Simulation summary

GGA-PBEsol gives α-HGaO2 (Pnma) a volume of 8 Å³/atom. When HGaO2 (Pnma) is measured, the volume is 8.19 Å³/atom (diffraction).
GGA-PBE gives YNbO4(001) (#13) (t_film = 5.3 Å) an ionization potential of 7.3 eV.
r2SCAN meta-GGA gives Th2Al(101) (#140) (t_film = 11.2 Å) a mean distance to the nearest neighbour of 3.062 Å, a distance between the film's outermost nuclei of 9.706 Å and a shortest distance between two atoms of 2.838 Å.
PET-OMat-S (machine-learned potential) gives GeSi4C (#44) a formation energy of 0.3 eV/atom.
HSE06 hybrid DFT gives an isolated sheet of WO2 an electron affinity of 5.0 eV.
DFT-LDA gives Ru3Ga(0001) (#194) (t_film = 8.6 Å) a density of states within about 0.2 eV of the Fermi level of 1.367 states/eV per atom.
GGA-PBEsol predicts that LaNi4Zn (P-6m2) has a volume of 14 Å³/atom.
optB88-vdW predicts that ordered In0.5Ga0.5Se (#160) (remark: doubtful: it includes the strain energy of another functional's geometry) has a formation energy of -0.5 eV/atom.
r²SCAN+rVV10 gives an isolated sheet of Ga3SeS2 (#12) (2 ML) a cleavage energy of 0.3 J/m2.
AM05 predicts that a neutral Ru vacancy in RuB2 (Pmmn) (24-atom cell) has a density of states within about 0.4 eV of the Fermi level of 0.269 states/eV per atom.
AM05 gives InSn (C2/m) (remark: doubtful: it includes the strain energy of another functional's geometry) a formation energy of 0.0 eV/atom.
GGA-PBEsol gives Pb_In in InGa2N3 (#186) (sublattice concentration 1/6) a substitution energy of 2.3 eV.
r2SCAN meta-GGA gives a (110)-oriented film of Nb (approximately 12 Å thick) a work function of 4.6 eV.
GGA-PBE predicts that a neutral Li vacancy in Li2SnN2 (P-3m1) (45-atom cell, from the pure elements) (remark: doubtful: it includes the strain energy of another functional's geometry) has a formation energy of 2.3 eV.
GGA-PBEsol predicts that HfTiSiGe(010) (#6) (t_film = 16.5 Å) has a surface energy of 1.9 J/m2.
r2SCAN meta-GGA predicts that the (100) surface of Ni2GeSi (P21) (18.2 Å film) has a surface energy of 0.6 J/m2.